Calculated properties

With DFT-PBEsol, we obtain for a film, in (110) orientation, of PtCo2 (about 7 Å thick ({100} on the underlying cubic axes)) a net magnetic moment of 1.33 μB/atom.

With N12, we obtain for the (100) surface of Cr5Al (Cmmm) (8.2 Å film) (remark: doubtful) a net magnetic moment of 0.28 μB/atom.

Calculations on CrPO5 (P4/n, tetragonal) with HISS yield a net magnetic moment of 0.14 μB/atom.

Calculations on RhCoNiAl3 (P3m1) with DFT (LDA) yield a net magnetic moment of 0.00 μB/atom.

Calculations on AgCeGe (P6_3mc, hexagonal) with DFT (r2SCAN) yield a net magnetic moment of 0.34 μB/atom.

Calculations on a Ni3Fe2Mn5(110) slab (Cmmm, orthorhombic) (9.3 Å film) with DFT (r2SCAN) (remark: doubtful: this method may have relaxed the cell to another structure than the given one) yield a net magnetic moment of 2.69 μB/atom.

With DFT (r2SCAN), we obtain for a film, in (100) orientation, of IrFe3 (about 8 Å thick ({0001} on the underlying hexagonal axes), with Ru for the outermost Fe) a net magnetic moment of 0.74 μB/atom.

Calculations on Cr2TiTeS5 (Cm, monoclinic) with HISS yield a net magnetic moment of 0.50 μB/atom.

With r2SCAN+rVV10, we obtain for an In4Co2Sc5(100) slab (Pbam, orthorhombic) (3.7 Å film) a net magnetic moment of 0.22 μB/atom.

Calculations on MnS6F2 (C2/m) with SOGGA (remark: not the ground state) yield a net magnetic moment of 0.56 μB/atom.

With WC, we obtain for a (0001) film of MoRu2 (about 13 Å thick, with Fe for the outermost Ru) a net magnetic moment of 0.83 μB/atom.

With HSE03, we obtain for a two-dimensional crystal of PdVTe4 (Cm, monoclinic) (1 layer) a net magnetic moment of 0.17 μB/atom.

Calculations on a NiRhTi2Sb2(11-20) slab (R3m, rhombohedral) (4.2 Å film) with DFT (r2SCAN) yield a net magnetic moment of 0.17 μB/atom.

With DFT-PBEsol, we obtain for RhCoF6 (R-3, rhombohedral) a net magnetic moment of 0.50 μB/atom.

Calculations on Ga3TiO6 (R3, rhombohedral) with optB88-vdW yield a net magnetic moment of 0.10 μB/atom.

With hybrid DFT (HSE06), we obtain for a film, in (110) orientation, of ZnCoIr2 (about 8 Å thick, with Ni for the outermost Co) a net magnetic moment of 0.50 μB/atom.

Calculations on 3R-Ni7Y2 with DFT (r2SCAN) yield a net magnetic moment of 0.20 μB/atom. Experimentally, it has a net moment of 0.0622 μB/atom.

With DFT (r2SCAN), we obtain for a chromium aluminum carbide(11-20) slab (R-3m, rhombohedral) (8.4 Å film) a net magnetic moment of 0.74 μB/atom.

With DFT-PBEsol, we obtain for CoRh2Mo (Amm2, orthorhombic) a net magnetic moment of 0.16 μB/atom.

With hybrid DFT (HSE06), we obtain for CoRuBaO5 (C2/c, monoclinic) (remark: doubtful) a net magnetic moment of 0.12 μB/atom.

Calculations on a HgEu(110) slab (Pm-3m, cubic) (13.4 Å film) with hybrid DFT (HSE06) yield a net magnetic moment of 3.63 μB/atom.

With DFT-PBEsol, we obtain for VMg5O6 (C2/m, monoclinic) a net magnetic moment of 0.25 μB/atom.

With hybrid DFT (HSE06), we obtain for a GaMoO4(110) slab (I4_1md, tetragonal) (9.2 Å film) a net magnetic moment of 0.17 μB/atom.

With rMS-RPBEl, we obtain for rock salt chromium nitride (Fm-3m, cubic) (remark: not the ground state) a net magnetic moment of 1.45 μB/atom.

Calculations on a FeLaSi2(100) slab (Cmcm, orthorhombic) (6.2 Å film) with BEEF-vdW yield a net magnetic moment of 0.51 μB/atom.

Calculations on CeY3S6 (P21/m) with DFT (r2SCAN) yield a net magnetic moment of 0.10 μB/atom.

Calculations on a Ni4CoRh4(100) slab (I4/mmm, tetragonal) (7.6 Å film) with DFT (r2SCAN) yield a net magnetic moment of 1.02 μB/atom.

With DFT-PBEsol, we obtain for ErCsS2 (R-3m, rhombohedral) a net magnetic moment of 0.75 μB/atom.

Calculations on a Fe2Sc3Mg(110) slab (P4/mmm, tetragonal) (11.0 Å film) with DFT-PBEsol yield a net magnetic moment of 0.26 μB/atom.

With DFT (r2SCAN), we obtain for a RhNaF6(001) slab (Fm-3m, cubic) (12.5 Å film) a net magnetic moment of 0.25 μB/atom.

Calculations on an Ag4CoSc5(110) slab (P4/mmm, tetragonal) (4.6 Å film) with BEEF-vdW (remark: doubtful) yield a net magnetic moment of 0.00 μB/atom.

Calculations on an eta-manganese(II) nitride(101) slab (5.4 Å film) with hybrid DFT (HSE06) (remark: not the ground state; doubtful: the result may owe much to the strain of another method's geometry) yield a net magnetic moment of 2.20 μB/atom.